formula & space group & theory & result & observed \\
\hline
Pd6In2Si & P-62m & DFT-r2SCAN & rigidity modulus 35 GPa; Young's modulus (Y) 97 GPa & - \\
FeO(OH) & No. 6 & r2SCAN+U & calculated minimum vertical gap between the valence and conduction bands 1.84 eV & - \\
CoB & No. 221 & DFT-PBE & volume 7.6 A^3/atom & CoB (Pnma): volume = 7.86 Å³/atom (diffraction) \\
RhBe$_{2}$ & No. 139 & DFT-r2SCAN & formation energy -0.54 eV/atom & - \\
Sr2FeTiO6 & P4/mmm & r2SCAN+U & formation energy -2.83 eV/atom & - \\
NaMgBi & No. 129 & DFT-PBE & crystallographic density D$_{x}$ 4.80 g/cm3; E$_{coh}$ per atom 2.12 eV/atom & - \\
CaMgTe$_{2}$ & No. 129 & r2SCAN+rVV10 & formation energy -1.43 eV/atom & - \\
Na$_{2}$CdTe & No. 225 & r2SCAN+rVV10 & rigidity modulus 14 GPa; Young's modulus (Y) 36 GPa & - \\
Rb$_{3}$KAs$_{2}$O$_{5}$ & No. 8 & an optimally tuned hybrid with spin-orbit coupling & calculated band gap 5.88 eV & - \\
TcO(SO$_{4}$)·H$_{2}$O & No. 2 & DFT-r2SCAN & magnetic moment 0.00 μB per atom & - \\
CsMn$_{4}$AsSe$_{3}$ & No. 38 & DFT-r2SCAN & formation energy -0.94 eV/atom & - \\
KC$_{8}$Br & No. 65 & r2SCAN+rVV10 & formation energy -0.35 eV/atom & - \\
AuAsF$_{8}$ & No. 2 & r2SCAN+D4 & crystallographic density D$_{x}$ 5.00 g/cm3 & - \\
V$_{2}$PtC & No. 194 & DFT-r2SCAN & K$_{0}$ 259 GPa & - \\
Rb$_{2}$BaAs$_{2}$ & No. 160 & DFT-HSE06 & calculated minimum vertical gap between the valence and conduction bands 0.95 eV; crystallographic density D$_{x}$ 3.89 g/cm3; signed distance to the hull of all other phases (positive above) 21 meV atom⁻¹ & - \\
NaMn$_{2}$F$_{6}$ & No. 146 & r2SCAN+U & volume 12.9 A^3/atom & - \\
RbClO4 & P-3m1 & DFT-r2SCAN & electronic contribution to the dielectric constant from r2SCAN 1.94 & - \\
ThNiP$_{2}$ & No. 11 & DFT-r2SCAN & crystallographic density D$_{x}$ 8.16 g/cm3; E$_{coh}$ per atom 5.44 eV/atom; density of states at the Fermi level 0.409 per eV per atom & - \\
LiClO$_{4}$ & No. 31 & r2SCAN+rVV10 & energy cost of exfoliation per unit area (ΔE$_{exf}$) 14.7 meV Å⁻² & - \\
KBF$_{4}$ & No. 88 & r2SCAN0 & calculated band gap 11.79 eV & - \\
KPt$_{3}$B$_{2}$ & No. 191 & DFT-r2SCAN & magnetic moment 0.00 μB per atom & - \\
beta-InSe & - & rev-vdW-DF2 & magnetic moment 0.00 μB per atom & - \\
Ba$_{2}$Ag$_{3}$P$_{2}$I & No. 166 & DFT-PBE & volume 29.0 A^3/atom & - \\
RbNaO & Cmcm & G0W0@HSE06 & lowest direct HSE06+G0W0 bandgap 3.74 eV; E$_{g}$^dir − E$_{g}$ (HSE06+G0W0) 0.10 eV & - \\
Mn$_{3}$Ni$_{8}$Al$_{5}$ & No. 221 & DFT-r2SCAN & maximum magnetic moment on an individual atom 3.63 μ_B; magnetization 0.86 T; magnitude of the spin polarization at the Fermi level 45 %; magnetic energy difference ΔE = E$_{other}$ − E$_{FM}$ (lowest-energy other order) 59 meV per magnetic atom & - \\
alpha-Cr$_{2}$O$_{3}$ & - & DFT-PBE & formation energy -1.98 eV/atom & formation enthalpy = -268.9 kcal/mol (298 K) \\
Rb$_{2}$MgH$_{4}$ & No. 62 & an optimally tuned hybrid with spin-orbit coupling & calculated band gap 6.92 eV & - \\
AuP & No. 142 & DFT-r2SCAN & crystallographic density D$_{x}$ 7.55 g/cm3; signed distance to the hull of all other phases (positive above) 110 meV atom⁻¹; E$_{coh}$ per atom 3.45 eV/atom & - \\
SnRuSe & No. 31 & DFT-r2SCAN & formation energy -0.33 eV/atom & - \\
CuMn(TeO$_{3}$)$_{2}$ & No. 14 & DFT-r2SCAN & spin polarisation of the current along its most favourable direction 0.0 %; maximum altermagnetic spin splitting 0.00 eV; mean altermagnetic spin-splitting energy ⟨ΔE⟩ 0.000 eV; stabilization energy of the best altermagnetic state over the best non-altermagnetic state -0.4 meV per magnetic atom & - \\
Mn2Fe(CN)6 & P-31m & DFT-r2SCAN & crystallographic density D$_{x}$ 2.68 g/cm3; signed distance to the hull of all other phases (positive above) 190 meV atom⁻¹; E$_{coh}$ per atom 5.70 eV/atom & - \\
WCoSi & No. 216 & r2SCAN+rVV10 & magnetic moment 0.28 μB per atom & - \\